BaNiCr3O8 [R-3m]; PBE+U; net magnetization: 0.6 Bohr magnetons per atom
VPtTe4 [C2/m], -1.5% uniaxial strain along [001]; PBE+D3(BJ); net magnetization: 0.2 Bohr magnetons per atom
Sr2TiRuO6 [I4/m]; AM05; net magnetization: 0.2 Bohr magnetons per atom
RuAg4 [P-1]; DFT (PBEsol) (remark: not the ground state); net magnetization: 0.0 Bohr magnetons per atom
CuFe [P-6m2]; r2SCAN meta-GGA; net magnetization: 1.4 Bohr magnetons per atom [expt.: CuFe (alloy, Fm-3m): saturation moment per atom 1.162 μB (0 K, saturation magnetization)]
BaSrTiRuO6 [P4mm]; LAK (remark: doubtful); net magnetization: 0.2 Bohr magnetons per atom
Co3PtSiGe [Pm]; r2SCAN meta-GGA; net magnetization: 0.4 Bohr magnetons per atom
Ba3IrMn2O9 [R3m]; DFT (PBEsol); net magnetization: 0.1 Bohr magnetons per atom
Ca2HfRuO6 [C2/m]; LAK; net magnetization: 0.2 Bohr magnetons per atom
EuIr9P5 [P6_3/mmc]; PBE+U; net magnetization: 0.5 Bohr magnetons per atom
Mn3AlC [Pm-3m], -1.6% uniaxial strain along [110]; DFT (PBE); net magnetization: 0.8 Bohr magnetons per atom [expt.: unstrained Mn3AlC (Pm-3m): saturation moment per atom 0.756 μB]
RhPt2Ni [P3m1]; r2SCAN meta-GGA; net magnetization: 0.7 Bohr magnetons per atom
CrCuInAl [P4mm]; DFT-LDA (remark: not the ground state); net magnetization: 0.6 Bohr magnetons per atom
Sc4Rh3Pd6Ni3 [P-6m2]; DFT (PBE); net magnetization: 0.0 Bohr magnetons per atom
FeNi [Pm-3m]; revTPSS; net magnetization: 1.8 Bohr magnetons per atom [expt.: Fe0.5Ni0.5 (alloy, Fm-3m): saturation moment per atom 1.65 μB (magnetisation)]
MoVSe4 [P-6m2], -1.5% biaxial strain in the (0001) plane; rev-vdW-DF2; net magnetization: 0.1 Bohr magnetons per atom
TaNb4VN6 [P4/mmm], at 10 GPa; TPSS; net magnetization: 0.1 Bohr magnetons per atom
Mn6AuInC2 [P4/mmm]; r2SCAN meta-GGA; net magnetization: 2.0 Bohr magnetons per atom
Co5Ag2Cu [P3m1]; r2SCAN meta-GGA; net magnetization: 1.1 Bohr magnetons per atom
FePdAsCl [Pmm2], on the lattice of FeNiAsCl; DFT (PBEsol); net magnetization: 0.7 Bohr magnetons per atom
Ba2FeNbO6 [Amm2]; rSCAN; net magnetization: 0.5 Bohr magnetons per atom
Na2MnO3 [C2/m]; HSEsol (remark: not the ground state); net magnetization: 0.5 Bohr magnetons per atom
Fe3NiP [Pm-3m]; DFT (PBEsol); net magnetization: 1.5 Bohr magnetons per atom
Nb3Cr3C4 [P4mm], at 2.5 GPa; AM05; net magnetization: 0.5 Bohr magnetons per atom
CsRbMnH6 [F-43m], on the lattice of CsKMnH6; DFT (PBE); net magnetization: 0.3 Bohr magnetons per atom
Sr2RuNbO6 [C2/m]; DFT (PBE); net magnetization: 0.1 Bohr magnetons per atom
Na4CuO3 [Cc]; DFT (PBEsol); net magnetization: 0.1 Bohr magnetons per atom
Mn2STe [Pm], +1.5% uniaxial strain along [100]; HSE06 hybrid DFT; net magnetization: 0.0 Bohr magnetons per atom
LaEuAl8 [Cmmm]; DFT (PBE); net magnetization: 0.7 Bohr magnetons per atom
Cs2InCoF6 [Fm-3m]; DFT (PBEsol); net magnetization: 0.2 Bohr magnetons per atom
W3Co8Al [R3m]; DFT (PBE); net magnetization: 0.4 Bohr magnetons per atom
Sr2MnO3Cl [P4/nmm], spins ferromagnetic; DFT (PBEsol); net magnetization: 0.6 Bohr magnetons per atom